First-principles data

At the r²SCAN level, CdMg7S6Se2 (P3m1) (+3% biaxial strain parallel to (0001), zero out-of-plane strain) shows a m_h* (harmonic average over directions) of 0.746 m₀, a strain-induced change in total energy of 16.59 meV atom⁻¹ and a mean in-plane stress σ_∥ (positive = tensile) of 3.587 GPa.

According to r2SCANh+SOC, zinc sulfide (P3m1) has a cell volume per atom of 20 Å^3/atom. Measurements on ZnS (10-layer polytype, P63mc) find a volume of 19.76 Å³/atom (diffraction).

According to LDA, MoIr3Si5 (P3m1) has a N(E) within ~0.2 eV of E_F of 0.189 states/eV per atom.

According to r2SCAN+SOC, GaMgNi6 (P4/mmm) has a magnetization M of 0.3 μB/atom.